Q: What does hybrid DFT (HSE06) give for monoclinic CsAuTeSe₂ in C2/c?
A: The calculated energy band gap is 1.80 eV.

Q: What does DFT (r2SCAN) give for trigonal SnGe₆C in P3m1 (+0.75% [0001] uniaxial strain)?
A: The volume per atom is 21.6 Å³/atom.

Q: What does PET-MAD-S 1.6 (machine-learned potential) give for hexagonal zinc oxide ZnO in P6₃mc ((112̄0) in-plane biaxial strain of -1%)?
A: The energy difference ΔE with respect to the unstrained lattice is 1.266 meV/atom and the average in-plane stress (tensile positive) is -1.724 GPa.

Task: estimate the DFT (r2SCAN) result for TiRuAl4 in Amm2.
Answer: theoretical density 4.786 g/cm^3, mean NN distance 2.591 Å, lattice parameter a 3.885 Å, lattice parameter b 3.969 Å, c-axis length 11.56 Å and ⟨d⟩ from the Ru site to its 12 NNs 2.750 Å

Q: What does DFT (PBEsol) give for tetragonal HfZrInGa intermetallic in P4mm (remark: without LO-TO splitting)?
A: The highest phonon wavenumber at q = 0 (without LO–TO splitting) is 218 cm-1.

Task: estimate the PET-OMAD-S (machine-learned potential) result for trigonal Na₂SnSTe₂ in P3m1 (constrained to the Ag₂SnSTe₂ lattice) (remark: without LO-TO splitting).
Answer: highest phonon wavenumber at q = 0 (without LO–TO splitting) 249 cm-1

Q: What does DD-r2SCANH give for scheelite-type YVO₄?
A: The calculated Eg^dir is 5.137 eV.
When YVO4 (I41/amd) is measured, the band gap is 3.7 eV (phosphor host, Eu activated).

Task: estimate the DFT (r2SCAN) result for tetragonal YGaO₂Se in P4mm.
Answer: static k value 12.2

Q: What does DFT (LDA) give for trigonal calcium magnesium arsenide CaMg₂As₂ in P3̄m1 (constrained to the CaMg₂P₂ lattice)?
A: The calculated energy band gap is 1.16 eV.

Task: estimate the PET-OMat-S (machine-learned potential) result for rhombohedral indium gallium arsenide InGa₃As₄ in R3m.
Answer: lowest ω_opt(Γ) (< 0 if imaginary) 37.84 cm-1

Task: estimate the HISS result for orthorhombic TaNi₅ intermetallic in Cmmm.
Answer: volume per atom 11.3 Å³/atom

Task: estimate the PET-OMAD-S (machine-learned potential) result for tetragonal strontium palladium copper germanide SrPdCuGe₂ in I4̄m2 (8 GPa).
Answer: lowest ω_opt(Γ) (< 0 if imaginary) 70.52 cm-1

Task: estimate the optPBE-vdW result for orthorhombic Y₄Te₃Se₅ in Fmm2.
Answer: volume per atom 25.9 Å³/atom

Task: estimate the DFT (r2SCAN) result for SiSe2 in P6322 (remark: without LO-TO splitting).
Answer: highest phonon wavenumber at q = 0 (without LO–TO splitting) 441 cm-1
In experiments on SiSe2 (bulk chain structure of edge-sharing tetrahedra, Ibam), the highest zone-centre phonon is 515 cm⁻¹ (Raman).

Q: What does PET-OMat-S (machine-learned potential) give for orthorhombic CaRhNi intermetallic in Imma?
A: The volume per atom is 16.6 Å³/atom.

Q: What does DFT (PBEsol) give for tetragonal lithium potassium molybdenum oxide LiKMoO₄ in I4̄ (remark: without LO-TO splitting)?
A: The highest phonon wavenumber at q = 0 (without LO–TO splitting) is 907 cm-1.